{"formula": "Th2NSbO", "sg": "P3m1", "xc": "DFT-HSE06", "calculated band gap [eV]": 0.2}
{"formula": "cubic Rb₂CaMgF₆", "sg": "Fm-3m, No. 225", "case": "at a pressure of 4.5 GPa", "xc": "HISS", "calculated band gap [eV]": 10.8}
{"formula": "trigonal ZrVI₆", "sg": "P-31m, No. 162", "case": "at a pressure of 2 GPa", "xc": "PBEsol0", "remark": "not the ground state", "calculated band gap [eV]": 2.0}
{"formula": "orthorhombic potassium nitrite", "sg": "Imm2, No. 44", "xc": "DFT-HSE06", "calculated band gap [eV]": 4.6}
{"formula": "orthorhombic W₂Mo₄RuCu", "sg": "Pmmm, No. 47", "xc": "DFT-r2SCAN", "calculated band gap [eV]": 0.0}
{"formula": "tetragonal Nb₄GaSi", "sg": "I422, No. 97", "case": "using the Zr₄GaSi cell parameters", "xc": "DFT (LDA)", "calculated band gap [eV]": 0.0}
{"formula": "tetragonal KO₈", "sg": "I4mm, No. 107", "xc": "HISS", "calculated band gap [eV]": 0.0}
{"formula": "cubic Cs₂PdH₆", "sg": "Fm-3m, No. 225", "xc": "DFT (LDA)", "calculated band gap [eV]": 3.1}
{"formula": "monoclinic YScS₂", "sg": "Cm, No. 8", "xc": "BEEF-vdW", "calculated band gap [eV]": 0.0}
{"formula": "cubic Fr₂TlInI₆", "sg": "Fm-3m, No. 225", "case": "using the Fr₂TlInBr₆ cell parameters", "xc": "RS-DDH", "calculated band gap [eV]": 0.8}
{"formula": "tetragonal ordered Ba₀.₅Sr₀.₅Te", "sg": "P4/mmm, No. 123", "xc": "DFT-HSE06", "calculated band gap [eV]": 2.4}
{"formula": "alpha-stannous selenide", "case": "shear strain of +2.25% between the [010] and [100] directions", "lab value": "unstrained SnSe (orthorhombic GeS type, Pnma): band gap = 0.9 eV", "xc": "DFT-HSE06", "remark": "doubtful: the cell may not be fully relaxed", "calculated band gap [eV]": 1.1}
{"formula": "InGeGaTe3", "sg": "Fmm2", "xc": "DFT-r2SCAN", "calculated band gap [eV]": 0.0}
{"formula": "3R-copper aluminum dioxide", "case": "-2% isotropic strain within the (11-20) plane", "xc": "DD-RSH-CAM", "calculated band gap [eV]": 4.5}
{"formula": "rhombohedral TaV₂MoO₆", "sg": "R3, No. 146", "case": "at a pressure of 2.5 GPa", "xc": "DFT-PBEsol", "remark": "doubtful: it relaxed to a cell whose proportions differ from the given one's by over 8%", "calculated band gap [eV]": 0.0}
{"formula": "hexagonal RuZn₂Ga", "sg": "P6₃/mmc, No. 194", "xc": "DFT-r2SCAN", "calculated band gap [eV]": 0.0}
{"formula": "monoclinic CaH₄S₂Br₂", "sg": "C2/m, No. 12", "xc": "DFT-HSE06", "calculated band gap [eV]": 5.2}
{"formula": "tetragonal sodium metagallate", "sg": "I-42d, No. 122", "xc": "DFT-HSE06", "calculated band gap [eV]": 4.5}
{"formula": "tetragonal HfTiSi₂S₈", "sg": "I-4m2, No. 119", "case": "[100] axis strained by -2.25%, remaining dimensions unchanged", "xc": "DFT-r2SCAN", "calculated band gap [eV]": 1.1}
{"formula": "tetragonal CrRh₂Sn", "sg": "I4/mmm, No. 139", "xc": "HSE03", "calculated band gap [eV]": 0.0}
{"formula": "cubic BaSrCuAg", "sg": "F-43m, No. 216", "xc": "DFT-r2SCAN", "calculated band gap [eV]": 0.0}
{"formula": "tetragonal MgInAlTe₄", "sg": "I-4, No. 82", "case": "-2% uniaxial deformation along [100]", "xc": "DFT-HSE06", "calculated band gap [eV]": 2.2}
{"formula": "orthorhombic CdAsP", "sg": "I2₁2₁2₁, No. 24", "xc": "vdW-DF3-opt2", "calculated band gap [eV]": 0.4}
{"formula": "orthorhombic Ti₃Co", "sg": "Immm, No. 71", "case": "shear strain of +3% between the [100] and [001] directions", "lab value": "unstrained Ti3Co (phase not stated): band gap = 0 eV (a metal, no gap)", "xc": "WC", "calculated band gap [eV]": 0.0}
{"formula": "cubic CoIn", "sg": "Pm-3m, No. 221", "case": "using the RhIn cell parameters", "xc": "r²SCAN+rVV10", "calculated band gap [eV]": 0.0}
{"formula": "beta-silver aluminium oxide", "case": "shear strain of +2.4% between the [001] and [010] directions", "lab value": "unstrained AgAlO2 (Pna21): band gap = 2.83 eV", "xc": "r²SCAN+D4", "calculated band gap [eV]": 1.3}
{"formula": "Na3InI6", "sg": "R-3", "xc": "DFT-HSE06", "calculated band gap [eV]": 2.5}
{"formula": "ZrTa3Si2", "sg": "Fmm2", "xc": "BEEF-vdW", "calculated band gap [eV]": 0.0}
{"formula": "monoclinic In₅Al₂GaN₈", "sg": "Cm, No. 8", "xc": "DFT-HSE06", "calculated band gap [eV]": 1.4}
{"formula": "Sn3GeSi2", "sg": "P-1", "xc": "DFT-r2SCAN", "calculated band gap [eV]": 0.0}
{"formula": "galena (lead monosulfide)", "lab value": "band gap = 0.41 eV (cubic, 298 K)", "xc": "HISS", "calculated band gap [eV]": 1.0}
{"formula": "monoclinic Cs₂RbTlPd₂S₄", "sg": "Cm, No. 8", "case": "shear strain of +3.38% between the [001] and [010] directions", "xc": "DFT-HSE06", "calculated band gap [eV]": 2.2}